DFT results

r²SCAN gives LiNbO3-type lithium metatantalate(11-20) (5.2 Å film) a VBM depth below vacuum of 6.6 eV.
SevenNet-l3i5 (machine-learned potential) gives a neutral Pd vacancy in L12 PdAu3 (Pm-3m) (32-atom cell, Pd-rich) a formation energy E_f of 1.0 eV.
revPBE predicts that Ag3W (Fm-3m) has a heat of formation of 0.9 eV per atom.
r²SCAN predicts that alpha-soda ash has a heat of formation of -1.9 eV per atom. Experiment gives Na2CO3 (C2/m) a formation enthalpy of -1130.7 kJ/mol (298.15 K).
GGA-PBE gives thallium arsenic selenide (R3m) a heat of formation of -0.3 eV per atom.
GGA-PBE gives a slab cut parallel to the (0001) plane of cobalt metal (about 14 Å thick, with Fe for the outermost Co) a DOS within ~0.2 eV of E_F of 1.105 states/eV per atom, a spin polarization around the Fermi energy of -63.25 % and a largest local spin magnetic moment μ_spin of 2.547 μB.
RPBE gives CsCl-type ScAl a DOS within ~0.4 eV of E_F of 0.500 states/eV per atom.
GGA-PBE gives ordered Cs0.75Rb0.25H (Pm-3m) (remark: doubtful: it includes the strain energy of another functional's geometry) a CsH–RbH mixing energy (Fm-3m endmembers as reference) of 7.353 meV atom⁻¹.
HSE06@PBE predicts that yttrium orthotantalate(1 0 0) (I-4m2) (8.0 Å film) has a VBM depth below vacuum of 7.8 eV.
MACE-MPA-0 (machine-learned potential) predicts that Co4Ag5Sn3 (P3m1) has a heat of formation of 0.2 eV per atom.
r2SCAN+rVV10 gives a neutral Mo vacancy (9-fold site) in V2Mo8Ge3Si3 (C2) (32-atom cell, from the pure elements) (remark: doubtful: it includes the strain energy of another functional's geometry) a formation energy E_f of 1.7 eV.
SevenNet-0 (machine-learned potential) predicts that rock-salt lanthanum monotelluride has a V/N of 34 Å^3/atom. In experiments on it, the volume is 33.22 Å³/atom (diffraction).